Calculated properties

Measurements on GaAlO3 (alloy, R-3c) find a band gap of 6.45 eV (film, XPS energy-loss onset). When gallium aluminum oxide (GaAlO3) in Pna21, #33 is calculated with r2SCANh, the calculated bandgap energy is 5.17 eV.